Calculated properties

formula, space group, system, method, remark, result, experiment
orthorhombic Pd₃PAs, #25, -, r2SCAN+rVV10, -, density of states within about 0.4 eV of the Fermi level 0.622 states/eV per atom, -
trigonal TaMoCN, #156, -, SCAN, -, density of states within about 0.4 eV of the Fermi level 0.298 states/eV per atom, -
shandite-type Co₃Sn₂S₂, -, -, DFT (PBEsol), -, density of states within about 0.4 eV of the Fermi level 0.529 states/eV per atom; spin polarisation near the Fermi level 18.07 %; largest spin moment on one atom 0.324 μB, "ordered moment 0.3 μB (rhombohedral shandite, for Co, earlier transport measurements as cited)"
orthorhombic Ru₂Rh₃NiAl₆, #47, -, optB86b-vdW, -, density of states within about 0.4 eV of the Fermi level 0.319 states/eV per atom, -
rhombohedral AgAlOSe, #160, -, DFT-LDA, doubtful, density of states within about 0.4 eV of the Fermi level 0.233 states/eV per atom, -
trigonal Al₃N₂P, #156, "Cd replacing Al (Cd_Al) (next to 1 N), x_Cd = 8.33%", AM05, -, density of states within about 0.4 eV of the Fermi level 0.149 states/eV per atom, -
Ag5HgSn2, Pm, "Pb substituting for Ag (site 5 of 5), 5% Pb", DFT (PBEsol), -, density of states within about 0.4 eV of the Fermi level 0.302 states/eV per atom, -
PbRu3O8, Cmmm, "neutral O interstitial, 24-atom cell", optB86b-vdW, -, density of states within about 0.4 eV of the Fermi level 0.629 states/eV per atom, -